Calculated properties

Crystal & Space group & Case & Functional & Remark & Result & lab value \\
\hline
Sc3BSn & Pm-3m, No. 221 & uniaxially strained by +1% along [111] & LDA & - & atomic volume 18.9 A^3/atom & unstrained Sc3BSn (Pm-3m): volume = 19.10 Å³/atom (diffraction) \\
RuCoSi4 & P4/mmm, No. 123 & 8 GPa & PET-OMat-S (machine-learned potential) & - & atomic volume 13.4 A^3/atom & - \\
LaRu3Pb2 & P6/mmm, No. 191 & - & PBE & - & lattice parameter along the a axis 5.886 angstrom; unit-cell parameter c 4.297 angstrom; density ρ 11.03 g/cm3; mean nearest-neighbour distance 2.849 angstrom & - \\
B2 ZrZn & - & - & PET-OMat-S (machine-learned potential) & - & bulk elastic modulus 104 GPa & - \\
zinc-blende CdS & F-43m & - & r2SCAN0 & - & computed min. direct gap 3.070 eV & band gap = 2.4 eV (zincblende, 300 K, direct) \\
ScLuF6 & P2/m, No. 10 & - & PET-MAD-S 1.6 (machine-learned potential) & - & polycrystalline shear modulus in the Voigt-Reuss-Hill approximation 43.29 GPa; Young's modulus E in the Hill approximation 112.8 GPa; Poisson's ratio (Voigt–Reuss–Hill average) 0.303; polycrystalline longitudinal sound velocity 5.324 km/s; transverse wave speed c_T in a polycrystalline solid 2.832 km/s; Debye temperature Θ_D from the average sound velocity 402.3 K & - \\
SrCu2B2O6 & I4/mcm, No. 140 & - & WC & not the ground state & magnetic moment 0.00 μ_B/atom & - \\
GaAl2As3 & P3m1, No. 156 & +1.2% biaxial strain parallel to (0001) & GW (G0W0 from PBE) & - & computed min. direct gap 1.559 eV & - \\
half-Heusler YNiBi & F-43m, No. 216 & - & r2SCAN & - & Poisson's ratio (Voigt–Reuss–Hill average) 0.242; polycrystalline longitudinal sound velocity 4.254 km/s; transverse wave speed c_T in a polycrystalline solid 2.480 km/s; Debye temperature Θ_D from the average sound velocity 290.4 K & - \\
CaMgNH & I41md & - & GLLB-SC & - & computed min. direct gap 3.866 eV & - \\
BiSbSe3 & - & atomically thin sheet & HSE06 & - & computed energy gap 1.12 eV & - \\
Tb5Ni2Bi & I4/mcm & - & PBE & - & lattice parameter along the a axis 7.737 angstrom; unit-cell parameter c 13.52 angstrom & - \\